{"formula": "C₁₄H₆Br₂O₂", "sg": "P1̄, triclinic", "case": "at 4 GPa", "xc": "GW (G₀W₀@PBEsol)", "calculated band gap [eV]": 2.41}
{"formula": "C₂₀H₁₇ClN₂O₄", "sg": "P1, triclinic", "case": "at 2 GPa", "xc": "rVV10", "remark": "doubtful", "hole mass (harmonic mean over directions) [m_e]": 2.761}
{"formula": "SrPd₂GaAl intermetallic", "sg": "I4̄m2, tetragonal", "xc": "BLYP", "density of states within about 0.2 eV of the Fermi level [states/eV per atom]": 0.502}
{"formula": "elemental selenium (Se)", "sg": "C2/c, monoclinic", "case": "+1% biaxial strain in the (001) plane", "xc": "PBEsol+D3(BJ)", "calculated smallest direct gap [eV]": 0.880, "experiment": "unstrained Se (P3221): smallest direct gap 1.95 eV (at an unstated temperature)"}
{"formula": "C₆H₉N₃S₂", "sg": "P2₁, monoclinic", "xc": "rVV10", "lattice constant a [Å]": 6.063, "lattice constant b [Å]": 7.411, "lattice constant c [Å]": 10.29, "density [g/cm³]": 1.346, "mean distance to the nearest neighbour [Å]": 1.186, "β of the conventional cell [°]": 91.85}
{"formula": "tungsten manganese indium boride (WMn₂InB₄)", "sg": "Pmmm, orthorhombic", "xc": "LDA", "density of states within about 0.2 eV of the Fermi level [states/eV per atom]": 0.565, "spin polarisation near the Fermi level [%]": 21.53, "largest spin moment on one atom [μB]": 0.695}
{"formula": "arsenic(II) sulfide (AsS)", "sg": "C2/c, monoclinic", "case": "at 3 GPa", "xc": "HSE06+D3", "volume [Å³ per atom]": 22.0, "experiment": "AsS (C2/c) at ambient pressure: volume 25.07 Å³/atom (diffraction)"}
{"formula": "Hf4Zn2Ga5", "sg": "P2/m", "xc": "HISS", "density of states within about 0.4 eV of the Fermi level [states/eV per atom]": 0.281}
{"formula": "Ag₄SnBi intermetallic", "sg": "F4̄3m, cubic", "xc": "LDA", "volume [Å³ per atom]": 20.0}
{"formula": "Nd3Pt2In3", "sg": "P-62m", "xc": "SevenNet-0 (machine-learned potential)", "shear modulus (Hill average) [GPa]": 17.73, "Young's modulus (Hill average) [GPa]": 49.07, "elastic constant C11 [GPa]": 100.8, "elastic constant C12 [GPa]": 70.51, "elastic constant C13 [GPa]": 56.32, "elastic constant C33 [GPa]": 78.61}
{"formula": "Hg₂Zn₂STe₃", "sg": "R3m, rhombohedral", "xc": "PET-OMAD-S (machine-learned potential)", "lowest optical phonon at the zone centre (negative if imaginary) [cm⁻¹]": 17.98}
{"formula": "MnPd intermetallic", "sg": "P4/mmm, tetragonal", "case": "at 12 GPa", "xc": "PBEsol", "remark": "not the ground state; doubtful: the average over energy may be far from the value at the Fermi level itself, and can even change the other way", "density of states within about 0.2 eV of the Fermi level [states/eV per atom]": 0.565}
{"formula": "SrAuGe2", "sg": "Cmcm", "xc": "TASK", "density of states within about 0.2 eV of the Fermi level [states/eV per atom]": 0.331}
{"formula": "bismuth thallium iron oxide (BiTl₂FeO₆)", "sg": "R3, rhombohedral", "xc": "r2SCAN+rVV10", "remark": "not the ground state", "hole mass (harmonic mean over directions) [m_e]": 1.324, "largest spin moment on one atom [μB]": 4.013}
{"formula": "indium nickel aluminum germanide (In₃NiAl₃Ge₂)", "sg": "P6̄2m, hexagonal", "xc": "MACE-MPA-0 (machine-learned potential)", "elastic constant C44 [GPa]": 15.16, "Poisson's ratio (Hill average)": 0.433, "longitudinal speed of sound in a polycrystal [km/s]": 3.489, "transverse speed of sound in a polycrystal [km/s]": 1.201, "elastic Debye temperature [K]": 151.3}
{"formula": "Rb2HgSnSe4", "sg": "I-42m", "case": "on the lattice of K2HgSnSe4", "xc": "PBEsol", "mean electron mass [electron masses]": 0.35}
{"formula": "C₅FeO₅", "sg": "C2/c, monoclinic", "case": "at 2 GPa", "xc": "SOGGA", "remark": "doubtful", "hole mass (harmonic mean over directions) [m_e]": 5.181}
{"formula": "Sc₂InSe₄Cl", "sg": "C2/m, monoclinic", "xc": "PET-OMat-S (machine-learned potential)", "shear modulus (Hill average) [GPa]": 19.57, "Young's modulus (Hill average) [GPa]": 52.97, "Poisson's ratio (Hill average)": 0.353, "longitudinal speed of sound in a polycrystal [km/s]": 4.101, "transverse speed of sound in a polycrystal [km/s]": 1.953, "elastic Debye temperature [K]": 231.7}
{"formula": "LaYPt4Ni6", "sg": "Immm", "case": "spins alternating (010) planes", "xc": "r2SCAN", "density of states within about 0.4 eV of the Fermi level [states/eV per atom]": 0.820, "largest spin moment on one atom [μB]": 0.590}
{"formula": "VSe", "sg": "P63/mmc", "xc": "LDA (VWN)", "remark": "not the ground state", "density of states within about 0.2 eV of the Fermi level [states/eV per atom]": 1.192, "mean Fermi velocity [10⁵ m/s]": 2.101, "spin polarisation near the Fermi level [%]": 63.50, "largest spin moment on one atom [μB]": 2.124}
{"formula": "iron tantalum niobium oxide (FeTaNbO₆)", "sg": "Cm, monoclinic", "case": "spins parallel", "xc": "PBEsol+U", "largest spin moment on one atom [μB]": 3.340}
{"formula": "hafnium titanium nickel germanide (HfTiNi₂Ge₄)", "sg": "P4mm, tetragonal", "xc": "MACE-MPA-0 (machine-learned potential)", "energy of formation [eV per atom]": -0.48}
{"formula": "In₅N₂Sb₃", "sg": "Cm, monoclinic", "xc": "PET-MAD-S 1.6 (machine-learned potential)", "volume [Å³ per atom]": 25.4}
{"formula": "HfTiAu₈Zn₆ intermetallic", "sg": "Cmmm, orthorhombic", "case": "+1.2% uniaxial strain along [100]", "xc": "r2SCAN", "longest distance from Au to its first shell of neighbours [Å]": 3.345, "mean transverse strain [%]": -0.511}